Computed values

ordered Hf0.5Zr0.5N (P4/nmm, No. 129) / WC / calculated band gap: 0.00 eV
zinc-blende boron phosphide (F-43m, No. 216), +1.2% strain applied along the [111] axis / GW (G0W0@PBEsol) / calculated band gap: 1.86 eV; vs measured: unstrained BP (F-43m): band gap 2.2 eV (powder, optical spectroscopy)
ordered Al0.5In0.5P (P-4m2, No. 115) / PW91 / calculated band gap: 1.66 eV; vs measured: Al0.5In0.5P (zincblende random alloy, F-43m): smallest direct gap 2.6 eV (film, low-temperature optical absorption)
B1 strontium sulfide / HSE / calculated band gap: 3.38 eV; vs measured: band gap 4.1 eV